Simulation summary

Calculations on Li4OBr2 [I4/mmm] with r²SCAN-L yield a volume of 14.8 A^3/atom. Calculations on Sn2Ge5Si [P3m1] with r²SCAN-L yield a volume of 25.7 A^3/atom. Calculations on rock salt lead(II) selenide with PET-OMat-S (machine-learned potential) yield a volume of 30.0 A^3/atom. In the lab, PbSe (Fm-3m) shows a volume of 28.71 Å³/atom (diffraction). Calculations on Zr3Hf2NbN6 [P3m1] with PBEsol yield a volume of 11.4 A^3/atom. With HSE06, we obtain for Pd<sub>3</sub>Si [Pm-3m, cubic] a volume of 14.1 A^3/atom. With PET-OMat-S (machine-learned potential), we obtain for Ag2CdGeS2Te2 [Fmm2] a volume of 28.1 A^3/atom. Calculations on NiSnF<sub>6</sub> [R-3, rhombohedral] (ε_[0001] = -2%, uniaxial) with LDA yield a volume of 11.7 A^3/atom. Experiment gives unstrained NiSnF6 (R-3) a volume of 13.18 Å³/atom (diffraction). With LDA, we obtain for ScIr2Al3 [P6/mmm] a volume of 15.7 A^3/atom. Calculations on Mg<sub>2</sub>Cd<sub>2</sub>STe<sub>3</sub> [Pmm2, orthorhombic] with r²SCAN+D4+SOC yield a volume of 31.2 A^3/atom. Calculations on Ca4AsPF2 [Pmm2] with r²SCAN+D4 yield a volume of 21.6 A^3/atom. With GFN1-xTB (tight binding), we obtain for Ga<sub>3</sub>Al<sub>4</sub>P<sub>6</sub>As [R3m, rhombohedral] a volume of 21.9 A^3/atom. Calculations on TaRu2Ag [I-4m2] with r2SCAN yield a volume of 15.2 A^3/atom. Calculations on Sc<sub>3</sub>ZnO [Pm-3m, cubic] with HSE06 yield a volume of 16.5 A^3/atom. With HSE06, we obtain for Ca<sub>2</sub>MgRu<sub>2</sub> [Immm, orthorhombic] a volume of 21.9 A^3/atom. Calculations on SrCu<sub>4</sub>P<sub>2</sub> [R-3m, rhombohedral] with HISS yield a volume of 15.9 A^3/atom. With MS-PBEl, we obtain for K<sub>2</sub>AuCl<sub>4</sub> [P4/mmm, tetragonal] a volume of 32.9 A^3/atom. Calculations on Ag<sub>2</sub>CdGeTe<sub>4</sub> [I-42m, tetragonal] with HSE06 yield a volume of 32.4 A^3/atom. Calculations on ordered Sc<sub>0.5</sub>Ga<sub>0.5</sub>N [P3m1, trigonal] with PET-MAD-S 1.6 (machine-learned potential) yield a volume of 12.9 A^3/atom. Calculations on Cs3Au3P2 [R-3m] with PET-OMat-S (machine-learned potential) yield a volume of 34.1 A^3/atom. Calculations on NbVW<sub>2</sub> [P4/mmm, tetragonal] with PBEsol yield a volume of 15.3 A^3/atom. With PET-OMat-S (machine-learned potential), we obtain for K3YI6 [R-3] a volume of 49.7 A^3/atom. Calculations on ordered MgSb<sub>1.5</sub>As<sub>0.5</sub> [C2, monoclinic] with HSE12s yield a volume of 29.1 A^3/atom. Calculations on Rb<sub>2</sub>KInBr<sub>4</sub> [P2/m, monoclinic] with HSE06 yield a volume of 39.9 A^3/atom. With r²SCAN+SOC, we obtain for ScCu4Ga [Cmmm] a volume of 14.1 A^3/atom. With SOGGA, we obtain for LiSnAs [R-3m] a volume of 21.4 A^3/atom. With LDA, we obtain for ordered Sn<sub>0.8</sub>Ge<sub>0.2</sub>Te [I4, tetragonal] a volume of 29.6 A^3/atom. With BEEF-vdW, we obtain for antimony oxysulfide [Cmc2<sub>1</sub>, orthorhombic] a volume of 22.5 A^3/atom. When Sb2OS2 (P-1) is measured, the volume is 21.36 Å³/atom (diffraction). With BEEF-vdW, we obtain for ordered Mg<sub>0.5</sub>Zn<sub>0.5</sub>S [I4<sub>1</sub>/amd, tetragonal] a volume of 17.5 A^3/atom. With WC, we obtain for Cs<sub>2</sub>Li<sub>2</sub>SSe [P4mm, tetragonal] a volume of 26.7 A^3/atom. With r2SCAN, we obtain for TaW<sub>2</sub>B<sub>6</sub> [R-3m, rhombohedral] (ε_[11-20] = -1%, uniaxial) a volume of 8.9 A^3/atom. With rVV10, we obtain for iodine [P2/c, monoclinic] (-1% biaxial strain parallel to (001)) a volume of 42.0 A^3/atom. Experiment gives unstrained I (Cmce) a volume of 42.63 Å³/atom (diffraction). With HSE06, we obtain for CdNbCu4 [F-43m] a volume of 14.0 A^3/atom.